First-principles data

When In2GaAl3P6 (P31m) is calculated with WC, the calculated minimum direct band gap is 1.644 eV.
When zincblende MgSe (F-43m) (+1.6% (001) biaxial strain) is calculated with vdW-DF-C09, the calculated minimum direct band gap is 2.628 eV. When unstrained MgSe (zinc blende, F-43m) is measured, the band gap is 4.05 eV (300 K).
When MgIn2Se4 (I-4) is calculated with PBEsol+SOC, the calculated minimum direct band gap is 1.203 eV.
We ran HISS on SrLaAuSTe2 (Cmcm) (-1.6% (001) biaxial strain) and found that its calculated minimum direct band gap is 1.726 eV.
When BaTiF6 (Cmme) is calculated with N12-SX, the calculated minimum direct band gap is 6.070 eV.
When MgSiN2 (I-42d) (at 15 GPa) is calculated with WC, the calculated minimum direct band gap is 3.582 eV. In the lab, MgSiN2 (Pna21) shows a smallest direct gap of 6.35 eV (film, optical transmittance).
When Cs3RbLi2P2 (Pm) is calculated with hybrid DFT (HSE06), the calculated minimum direct band gap is 1.601 eV.
When InAl3P2As2 (Cmm2) (keeping the InAl3P2Sb2 lattice) is calculated with hybrid DFT (HSE06), the calculated minimum direct band gap is 1.662 eV.
We ran r²SCAN0 on BeHg4S4Se (R3m) and found that its calculated minimum direct band gap is 1.252 eV.
When Hf2SnS4Se2 (P-3m1) is calculated with DD-r²SCANH, the calculated minimum direct band gap is 2.017 eV.
We ran MS0 on Ag2SiS3 (Cc) ([010] axis strained by -3%, remaining dimensions unchanged) and found that its calculated minimum direct band gap is 1.969 eV.
When BaMgTiSe4 (P4/nbm) is calculated with hybrid DFT (HSE06), the calculated minimum direct band gap is 3.090 eV.
When Sn3S4Se2 (C2/m) (-3% uniaxial deformation along [010]) is calculated with HSE06+D3(BJ), the calculated minimum direct band gap is 1.875 eV, the total energy per atom referenced to zero strain is 8.553 meV atom⁻¹ and the tension-positive uniaxial stress is -4.110 GPa.
We ran DFT (PBEsol) on Cs2CaCl4 (I4/mmm) and found that its calculated minimum direct band gap is 5.235 eV.
We ran DD-r²SCANH on CsK3H4 (I4/mmm) (P = 4.5 GPa) and found that its calculated minimum direct band gap is 4.827 eV.
We ran DFT-LDA on YSc2InN4 (P4mm) (+1.5% (001) biaxial strain) and found that its calculated minimum direct band gap is 0.324 eV.
When half-Heusler ScPtSb is calculated with TPSSh, the calculated minimum direct band gap is 1.280 eV.
We ran CAM-B3LYP+SOC on In2Ti2O7 (C2/m) and found that its calculated minimum direct band gap is 7.952 eV.
When Cd2PbS2Se (P1) is calculated with DFT-LDA, the calculated minimum direct band gap is 1.057 eV.
We ran hybrid DFT (HSE06) on LaCuS2 (P3m1) (applied [0001]–[1-100] shear of +0.75%) and found that its calculated minimum direct band gap is 3.034 eV, its total energy per atom referenced to zero strain is 0.077 meV atom⁻¹ and its shear stress component is 0.143 GPa.
When Ag2CdSiSe3Te (Cm) (+3% (100) biaxial strain) is calculated with hybrid DFT (HSE06), the calculated minimum direct band gap is 1.242 eV, the total energy per atom referenced to zero strain is 11.47 meV atom⁻¹ and the average in-plane stress (tensile positive) is 2.215 GPa.
When SnPb3STeSe2 (Pmm2) (-1% uniaxial deformation along [100]) is calculated with PBEsol0, the calculated minimum direct band gap is 1.285 eV.
We ran AM05 on CsKBr2 (R-3m) (at 3 GPa) and found that its calculated minimum direct band gap is 4.723 eV.
When Ba3NF3 (P21/m) is calculated with hybrid DFT (HSE06), the calculated minimum direct band gap is 2.702 eV.